With LDA (VWN), we obtain for WMoSn (I4/mmm) (at 3 GPa) a calculated E_g of 0.00 eV.
With r²SCAN, we obtain for tetragonal AuAs (I4/mmm) a bulk resistivity × MFP, basal plane of 7.012 10⁻¹⁶ Ω m² and a ρ_0λ along c of 69.21 10⁻¹⁶ Ω m².
With r²SCAN, we obtain for monoclinic BiScO3 (C2/m) a formation energy per atom of -2.54 eV atom⁻¹.
Calculations on orthorhombic PbNa2I4 (Cmmm) with GGA-PBEsol yield a calculated E_g of 2.76 eV.
Calculations on Ga5N4As (R3m) with PET-MAD-S 1.6 (machine-learned potential) yield a C44 of 69.02 GPa, a Poisson's ratio from the Hill-averaged bulk and shear moduli of 0.289, a hardness (Vickers, empirical estimate) of 10.86 GPa, a polycrystalline longitudinal sound velocity of 6.328 km/s, an aggregate shear-wave velocity V_S of 3.448 km/s and a θ_D^el of 484.9 K.
With RPA@r2SCAN, we obtain for cubic GaZn3N4 (P-43m) a ΔH_mix relative to ZnN (F-43m) and GaN (F-43m) of -1.167 meV per atom.
With GLLB-SC, we obtain for Ca2SeF2 (I4/mmm) a directionally averaged hole effective mass (harmonic mean) of 0.746 m0.
Calculations on tetragonal Ga2CuPdCa (I-4m2) with GGA-PBEsol yield a formation energy per atom of -0.50 eV atom⁻¹.
Calculations on rhombohedral TiGa2MgO6 (R3) with r²SCAN yield a lowest zone-centre optic mode frequency (negative when imaginary) of 157.8 cm-1.
With r²SCAN, we obtain for trigonal ZrScMg (P3m1) (remark: doubtful) a mean magnitude of the group velocity on the Fermi surface of 1.924 10⁵ m/s.
With r²SCAN, we obtain for monoclinic La4Si3GeO14 (Pm) a calculated E_g of 5.17 eV.
Calculations on hexagonal SnHfCu (P6_3mc) with SCAN (remark: doubtful: it includes the strain energy of another functional's geometry) yield a formation energy per atom of -0.34 eV atom⁻¹.
Calculations on triclinic Nb5TaZrHfS12 (P1) with GGA-PBEsol yield an atomic volume of 20.4 Å3/atom.
Calculations on trigonal Ga3Hg3Te2SeI3 (P31m) with BLYP+D3 yield an atomic volume of 33.5 Å3/atom.
With PET-MAD-S 1.6 (machine-learned potential), we obtain for HfAuIn (P4/nmm) a lowest zone-centre optic mode frequency (negative when imaginary) of 42.58 cm-1.
With SOGGA, we obtain for orthorhombic InLi4La (Cmmm) a calculated E_g of 0.00 eV.
With HSE, we obtain for cubic PdCa3Ba (Pm-3m) (remark: doubtful: it includes the strain energy of another functional's geometry) a formation energy per atom of -0.35 eV atom⁻¹.
Calculations on rhombohedral GaIn3SbAs3 (R3m) with r²SCAN yield a lowest zone-centre optic mode frequency (negative when imaginary) of 35.56 cm-1.
Calculations on monoclinic AlIn3As4 (Pm) with rMS-RPBEl yield an atomic volume of 27.6 Å3/atom.
Calculations on rhombohedral SrSiF6 (strontium hexafluorosilicate) (R-3) with r2SCAN+D3(BJ)-ATM yield a formation energy per atom of -3.80 eV atom⁻¹.
With r²SCAN, we obtain for rhombohedral Al5InN4As2 (R3) a formation energy per atom of -0.82 eV atom⁻¹.
With GGA-PBEsol, we obtain for rhombohedral AuGdF6 (R-3) (remark: doubtful: the cells may be in different spin or electronic states, so their differences needn't come from the stated change) a lowest zone-centre optic mode frequency (negative when imaginary) of 64.69 cm-1.
With GGA-PBEsol, we obtain for cubic ZrCa6S8 (Fm-3m) a formation energy per atom of -2.10 eV atom⁻¹.
Calculations on rhombohedral BaGeF6 (barium hexafluorogermanate) (R-3) with HSEsol+SOC yield an atomic volume of 15.8 Å3/atom. In the lab, BaGeF6 (R-3m) shows a volume of 13.63 Å³/atom (diffraction).